According to GGA-PBE, rhombohedral O2PbSr in R-3m, No. 166 (external pressure of 4 GPa) has an a-axis length of 3.645 Å, a lattice parameter c of 17.90 Å, a density of 7.902 g/cc, a mean nearest-neighbour distance of 2.555 Å and a mean distance between the lead site and the 6 closest atoms of 2.633 Å.
At the GGA-PBEsol level, rhombohedral Al2BaO6Zr in R32, No. 155 (external pressure of 4 GPa) shows a lowest optical phonon frequency at Γ (imaginary shown as negative) of -235.8 cm^-1.
According to GGA-PBEsol, rhombohedral gallium monophosphide in R-3m, No. 166 has a harmonic mean of the directional hole effective masses of 0.218 m₀. As measured, GaP (cubic, F-43m) has a hole mass of 0.6 m_e.
According to GGA-PBEsol, SrC2N2Se2 in C2/c (-1.2% uniaxial strain along [001]) (remark: doubtful) has a me* of 1.48 m₀.
At the rSCAN level, cubic iron platinum in Pm-3m, No. 221 (remark: not the ground state; doubtful: it includes the strain energy of another functional's geometry) shows a formation energy of -0.2 eV per atom. In experiments on FePt (P4/mmm), the formation enthalpy is -45.9 kJ/mol (give or take 0.02).
At the GGA-PBEsol level, tetragonal NbO8Rb3 in I-42m, No. 121 (remark: without LO-TO splitting) shows a highest-frequency Γ mode without LO–TO splitting of 911 cm^-1. In experiments on NbO8Rb3 (I-42m), the highest zone-centre phonon is 838 cm⁻¹ (powder, Raman).
According to r²SCAN, tetragonal Co3Pt2Si10 in I4/mmm, No. 139 (-0.5% (100) biaxial strain) has a calculated band gap of 0.0 eV.
At the GGA-PBE level, cubic lead hafnium oxide in Pm-3m, No. 221 (remark: doubtful) shows a lowest optical phonon frequency at Γ (imaginary shown as negative) of -105.3 cm^-1.